According to DFT (PBEsol), Ta2CuCS2 [P3m1] (remark: without LO-TO splitting) has a maximum zone-center phonon frequency (no LO-TO splitting) of 667 1/cm.
According to PET-OMAD-S (machine-learned potential), HfPdSi [P-62m] (remark: without LO-TO splitting) has a maximum zone-center phonon frequency (no LO-TO splitting) of 348 1/cm.
At the hybrid DFT (HSE06) level, Cd4Se3S [P-43m] shows a computed E_gap of 1.61 eV.
At the HSE06+D3(BJ) level, TlGaO2Cl2 [C2/c] shows a GH of 21.52 GPa, an aggregate Young's modulus Y (VRH) of 54.96 GPa, a maximum phonon frequency at Γ (simulation cell) of 712.0 1/cm, a mixing enthalpy with respect to Pmmn TlOCl and Pmmn GaOCl of 9.744 meV/atom and a Poisson's ratio (Voigt–Reuss–Hill average) of 0.277.
At the DFT (r2SCAN) level, PtAu [P63/mmc] shows a lattice parameter along the a axis of 2.810 Å, a lattice constant c of 9.559 Å, a crystallographic density Dx of 19.92 g cm⁻³ and a mean nearest-neighbour distance of 2.810 Å.
According to SCAN, ZrIr2SSe5 [Cm] (under an applied pressure of 3 GPa) has a DOS near EF (about ±0.2 eV) of 0.462 states/eV per atom.
At the DFT (r2SCAN) level, AgZn2I5 [P1] shows a computed minimum direct energy gap of 2.986 eV.
According to DFT (r2SCAN), Hf2InC MAX phase (under an applied pressure of 8 GPa) has a lattice parameter along the a axis of 3.259 Å, a lattice constant c of 14.53 Å, a crystallographic density Dx of 12.02 g cm⁻³, a mean nearest-neighbour distance of 2.446 Å, a shortest Hf–neighbor distance in the first coordination shell of 2.240 Å and a first-shell Hf bond distance (max.) of 2.240 Å. Measurements on Hf2InC (P63/mmc) at ambient pressure find a = 3.31 Å (powder, X-ray diffraction) and a density of 11.57 g/cm³ (theoretical density from lattice parameters).
At the LDA+U level, TiGeO4 [I-4m2] shows a computed E_gap of 2.73 eV.
At the DFT (r2SCAN) level, SnSiGe2 [Pmn21] shows a crystallographic density Dx of 4.891 g cm⁻³, a mean nearest-neighbour distance of 2.457 Å, a lattice parameter along the a axis of 4.094 Å, a lattice parameter b of 6.806 Å, a lattice constant c of 7.117 Å and a mean Ge–neighbor distance (4 nearest neighbors) of 2.510 Å.
At the PET-MAD-S 1.6 (machine-learned potential) level, ScInN2 [R-3m] (remark: without LO-TO splitting) shows a maximum zone-center phonon frequency (no LO-TO splitting) of 607 1/cm.
According to rev-vdW-DF2, PdNiAuIn [Pmmm] (remark: doubtful) has a mean Fermi speed of 4.006 10⁵ m/s.
According to DFT (PBEsol), Rb4CdP2 [R-3m] has a θD from the mean sound velocity of 150.2 K.
At the DFT (r2SCAN) level, TaSi3Ge4 [R3m] shows an E_f of 0.32 eV/atom.
At the rVV10 level, Mg2Ga2S5 [P-3m1] (remark: without LO-TO splitting) shows a maximum zone-center phonon frequency (no LO-TO splitting) of 437 1/cm.
At the r2SCAN+D3(BJ) level, Hf3TaS6Se2 [C2/m] shows a computed E_gap of 0.00 eV.
At the hybrid DFT (HSE06) level, Ca2ZnPAs [Cmc21] shows a computed E_gap of 1.58 eV.
At the PBEsol+SOC level, Co4Al4SiGe3 [I4mm] shows a DOS near EF (about ±0.4 eV) of 0.473 states/eV per atom, a maximum local spin moment of 0.452 μB and a maximum absolute local orbital moment of 0.022 μB.
According to DFT (r2SCAN), CuHg2GaTe4 [I-42m] has a crystallographic density Dx of 6.951 g cm⁻³, a mean nearest-neighbour distance of 2.663 Å, a lattice parameter along the a axis of 6.255 Å, a lattice constant c of 12.76 Å and an average nearest-neighbor distance at the 4-coordinate Hg site of 2.830 Å.
According to PET-OMat-S (machine-learned potential), KNaCuAs [Ama2] has a compression modulus of 25 GPa.
At the rVV10 level, Tl2In3Cl2Br3 [Cm] (remark: doubtful: it includes the strain energy of another functional's geometry) shows an E_f of -1.00 eV/atom.
At the PBEsol+DMFT level, BaRu2Sn [R-3m] shows a computed E_gap of 0.00 eV.
According to DFT (r2SCAN), Mg3TaN3 [Cmcm] (+2% biaxial strain parallel to (100), zero out-of-plane strain) (remark: without LO-TO splitting) has a maximum zone-center phonon frequency (no LO-TO splitting) of 847 1/cm.
At the hybrid DFT (HSE06) level, Au2AgSn3In2 [P-4m2] shows an E_f of 0.05 eV/atom.
At the hybrid DFT (HSE06) level, alpha-PbO2-type GeO2 (+1.5% [010]/[100] shear strain) shows a computed minimum direct energy gap of 4.020 eV. When unstrained GeO2 (rutile, P42/mnm) is measured, the band gap is 4.68 eV (10 K, optical absorption).
According to WC, NbVF6 [I4/mmm] (+1.5% (001) biaxial strain) has a net magnetization of 0.00 μB per atom.
At the PET-MAD-S 1.6 (machine-learned potential) level, alpha-AgGaO2 ([0001] axis strained uniaxially by -1%) shows an E_strain of 1.480 meV/atom and a uniaxial stress (tension positive) of -3.909 GPa.
According to SG4, KGeP [R3m] has a min. optical phonon freq. at Γ (imag. as negative) of 96.87 1/cm.
At the GFN1-xTB (tight binding) level, Zr3S2Se4 [R3] (under an applied pressure of 1.5 GPa) (remark: doubtful: it relaxed to a cell whose proportions differ from the given one's by over 8%) shows a computed E_gap of 0.09 eV.
According to PBEsol+D3(BJ), Ba2InO3Br [P4/nmm] (+2% (001) biaxial strain) has a computed minimum direct energy gap of 2.150 eV.
According to DFT (PBEsol), YAuZn2Ga [I-4m2] has a min. optical phonon freq. at Γ (imag. as negative) of 57.42 1/cm.
According to DFT (r2SCAN), La3YP4 [Pm-3m] has a crystallographic density Dx of 4.890 g cm⁻³, a mean nearest-neighbour distance of 2.990 Å, a lattice parameter along the a axis of 5.979 Å, a mean La–neighbor distance (6 nearest neighbors) of 2.990 Å and a mean Y–neighbor distance (6 nearest neighbors) of 2.990 Å.